Simulation summary

LDA run on AlB2-type magnesium diboride (P6/mmm) finished: c33 = 288.0 GPa, c44 = 81.86 GPa, ν (Hill average) = 0.181, longitudinal wave velocity of the polycrystalline aggregate = 11.04 km/s, isotropic aggregate VS = 6.891 km/s, θD^el = 1078 K [experiment: Poisson's ratio 0.183 (ceramic, resonant ultrasound spectroscopy), Debye temperature 1050 K (calorimetric, specific heat)]